GGA-PBE predicts that beta-silicon nitride (space group P63/m) (+2.4% strain applied along the [0001] axis) has a mean transverse strain of -0.433 %.
r²SCAN+rVV10 predicts that GaSbSeTe2 (space group R3m) (remark: doubtful: it includes the strain energy of another functional's geometry) has a formation energy of -0.2 eV/atom.
PBE+D3(BJ) gives trigonal C5 Si1 (space group P3m1) a theoretical smallest direct gap of 3.160 eV.
r²SCAN predicts that L12 titanium trialuminide has a volume of 15 Å³/atom.
HSE06@PBE gives trigonal Al1 In1 Se1 Te1 (space group P3m1) (+1.6% (0001) biaxial strain, out-of-plane dimension fixed) a theoretical band gap of 0.9 eV.
HSE06@PBE predicts that tetragonal Nb1 O8 Si2 Y1 (space group I-4) has a theoretical smallest direct gap of 4.931 eV.
As measured, unstrained BN (hexagonal (α-BN), P63/mmc) has a band gap of 6.0 eV (approximate). GGA-PBEsol predicts that h-BN (space group P63/mmc) (-1% biaxial strain in the (0001) plane) has a theoretical band gap of 3.5 eV.
GGA-PBE predicts that LiBr (space group P63/mmc) (-2% biaxial strain in the (10-10) plane) has an energy relative to the unstrained cell of 3.104 meV/atom and a mean in-plane stress, positive in tension of -1.185 GPa.
In experiments on CdO (Fm-3m), the electron mass is 0.2 m_e (300 K). GLLB-SC gives tetragonal cadmium oxide (CdO) (space group P42/mnm) an electron effective mass of 0.16 m_e.
PW91 gives a two-dimensional structure of Mn2 P2 S3 Te3 (+4% in-plane biaxial strain) a density of states within about 0.2 eV of the Fermi level of 0.365 states/eV per atom, a spin polarisation near the Fermi level of 59.45 % and a largest spin moment on one atom of 4.115 μB.
GGA-PBEsol gives V3AlC2 (space group P63/mmc) a theoretical band gap of 0.0 eV.
MACE-MPA-0 (machine-learned potential) predicts that orthorhombic Cr1 Mo1 N2 (space group Pmm2) has a bulk modulus of 346 GPa.
LAK predicts that rhombohedral Al2 Bi1 La1 O6 (space group R32) has an electron effective mass of 0.36 m_e.
GGA-PBEsol predicts that tetragonal Au1 Ce2 O4 (space group I4/mmm) has a volume of 14 Å³/atom.
RPBE+D3 gives GaBNP (space group P-6m2) (+2.4% biaxial strain in the (0001) plane, other dimensions held) a theoretical band gap of 0.3 eV.
r²SCAN+D3(BJ) predicts that orthorhombic In2 S1 Se1 (space group Pnma) has a hole mass (harmonic mean over directions) of 0.295 m_e and an energy relative to the Pm order of 0.552 meV/atom.
HSE06@PBE gives monoclinic LiYO2 (+1.2% biaxial strain parallel to (001)) a theoretical smallest direct gap of 5.661 eV.
PET-OMat-S (machine-learned potential) gives PbHgSSe (space group Pmm2) (at 6 GPa) a volume of 24 Å³/atom.
Experiment gives CoAl2O4 (Fd-3m) an ordered moment of 2.4 μB (spinel, powder, for Co, 1.6 K, zero-field 59Co NMR with measured hyperfine coupling). GGA-PBE predicts that cubic cobalt aluminate (CoAl2O4) (space group Fd-3m) has a largest spin moment on one atom of 2.534 μB.
SevenNet-0+D3(BJ) (machine-learned potential) predicts that MgHg3Se4 (space group Pm) has a formation energy of -0.4 eV/atom.
GGA-PBEsol gives a two-dimensional structure of S4 Se1 Sn4 Te3 (+2% in-plane biaxial strain) (remark: doubtful) a work function of 5.7 eV.
GGA-PBE predicts that orthorhombic As1 Ga1 In1 P1 (space group Pmm2) (+1% (100) biaxial strain, out-of-plane dimension fixed) (remark: without LO-TO splitting) has a highest zone-center phonon of 299 cm-1.
GGA-PBEsol gives alpha-zinc phosphide (+1% biaxial strain parallel to (001)) a strain normal to the (001) plane of -1.067 %.
GGA-PBE predicts that EuSrHfZrO6 (space group F-43m) (at 2 GPa) has a volume of 14 Å³/atom.
GGA-PBE gives tetragonal Hf1 N2 Nb1 (space group P4/mmm) a density of states within about 0.2 eV of the Fermi level of 0.444 states/eV per atom and a mean Fermi velocity of 8.303 10⁵ m/s.
vdW-DF-cx predicts that monoclinic Ga1 N2 Y1 (space group Cm) (remark: doubtful: it includes the strain energy of another functional's geometry) has a formation energy of -1.0 eV/atom.
r²SCAN+rVV10 predicts that monoclinic As2 N2 Nb3 Ta1 (space group Cm) has a volume of 14 Å³/atom.
MACE-MPA-0 (machine-learned potential) predicts that monoclinic Ge2 Sc2 Se1 Te4 (space group Cm) has a volume of 28 Å³/atom.
DFT-LDA predicts that cubic calcium ruthenium trioxide (CaRuO3) (space group Pm-3m) (at the lattice parameters of CaSnO3) has a density of states within about 0.2 eV of the Fermi level of 0.706 states/eV per atom, a spin polarisation near the Fermi level of 14.61 % and a largest spin moment on one atom of 1.018 μB.
SevenNet-l3i5 (machine-learned potential) predicts that rhombohedral Cd1 H6 Zr1 (space group R-3m) has a volume of 8 Å³/atom.
HSE predicts that rhombohedral Li3 S1 Sb1 Te3 (space group R3m) has a theoretical smallest direct gap of 1.093 eV.
r²SCAN gives tetragonal Ba1 Bi1 Hf1 Na1 O6 (space group P4/nmm) a density of 7.501 g/cm³, a mean distance to the nearest neighbour of 2.222 Å, a lattice constant a of 5.854 Å and a lattice constant c of 8.317 Å.